[GW (G0W0 from HSE06)] CaInCl3 [Cmcm]: calculated band gap = 5.50 eV
[TM] Sc4NS3 [Cmmm]: volume = 16.0 Å³ per atom
[DFT-PBEsol] Fe-Ga compound Fe7Ga [I4/mmm, #139]: bulk modulus = 152 GPa
[r2SCAN+rVV10] Ba-Au compound BaAu5 [F-43m, #216]: energy of formation = -0.41 eV per atom
[DFT-PBEsol] KNbO3 [Amm2], -2.4% biaxial strain in the (001) plane (remark: without LO-TO splitting): top optical phonon = 624 cm⁻¹ [lab value: unstrained KNbO3 (orthorhombic perovskite, Amm2): highest zone-centre phonon 602 cm⁻¹ (ceramic, 300 K, Raman scattering)]
[DFT-PBEsol] Al2Ga2PAs3 [Cm, #8]: energy of formation = -0.40 eV per atom
[r2SCAN-L] W6SiAs [Pm-3], on the lattice of V6SiAs: density of states within about 0.2 eV of the Fermi level = 0.410 states/eV per atom
[DFT-PBEsol] Ca2MgBiAs [Cmc21]: transverse speed of sound in a polycrystal = 2.385 km/s, elastic Debye temperature = 261.8 K
[DFT-PBEsol] cadmium cobalt phosphide (CdCo2P2) [I4/mmm, #139], (100) plane strained biaxially by +1.5%: lowest optical phonon at the zone centre (negative if imaginary) = 109.2 cm⁻¹
[HSE06+D3(BJ)] TiWSe3Te [P3m1, #156]: volume = 20.5 Å³ per atom
[B3LYP] magnesium carbide (Mg2C) [Fm-3m, #225], (110) plane strained biaxially by +0.75%: calculated band gap = 2.09 eV
[DFT-PBEsol] calcium iridium manganese silicide (CaIrMnSi2) [I-4m2, #119]: bulk modulus = 133 GPa
[MS-PBEl] magnesium indium gallium oxide (MgInGa4O8) [F-43m, #216]: density of states within about 0.4 eV of the Fermi level = 0.089 states/eV per atom
[PET-OMAD-S (machine-learned potential)] ZrNbV4 [F-43m], +0.5% uniaxial strain along [111]: energy relative to the unstrained cell = 0.015 meV/atom, uniaxial stress, positive in tension = 0.114 GPa
[HSEsol] HfZrRu2Sb2 [P-4m2]: density of states within about 0.2 eV of the Fermi level = 0.997 states/eV per atom, shear modulus (Hill average) = 44.39 GPa, Young's modulus (Hill average) = 122.2 GPa, elastic constant C11 = 211.4 GPa, elastic constant C12 = 167.0 GPa, elastic constant C13 = 118.9 GPa
[DFT-r2SCAN] V-Co-Al compound VCo3Al2 [P4/mmm, #123], [001] axis strained uniaxially by -1.2%: net moment = 0.38 μB per atom
[DFT-HSE06] Zr-Ag-Au-Al compound Zr3AgAu5Al3 [Imm2, #44]: calculated band gap = 0.00 eV
[PBE0] Cu3PSe4 [I-42m, #121]: volume = 20.7 Å³ per atom [lab value: Cu3PSe4 (Pmn21): volume 20.39 Å³/atom (diffraction)]
[DFT-PBEsol] ZnMg2SSeTe [C2, #5]: transverse speed of sound in a polycrystal = 2.157 km/s, elastic Debye temperature = 244.8 K
[DFT-r2SCAN] In7P2As3Sb2 [R3m, #160], [1-100] axis strained by -2.25%, remaining dimensions unchanged: energy relative to the unstrained cell = 4.322 meV/atom, uniaxial stress, positive in tension = -2.178 GPa
[DFT-HSE06] Pb3ZnS2Se2 [Pmm2, #25]: volume = 26.4 Å³ per atom
[DFT-r2SCAN] Al2Ga2As3Sb [Cmm2, #35], [010] axis strained uniaxially by +2% (remark: without LO-TO splitting): top optical phonon = 358 cm⁻¹
[DFT-HSE06] A15 AuV3, (001) plane strained biaxially by -1.2%: volume = 13.8 Å³ per atom [lab value: unstrained AuV3 (Pm-3m): volume 15.57 Å³/atom (diffraction)]
[DFT-PBEsol] lanthanum arsenide (La3As2) [C2/m, #12]: volume = 32.4 Å³ per atom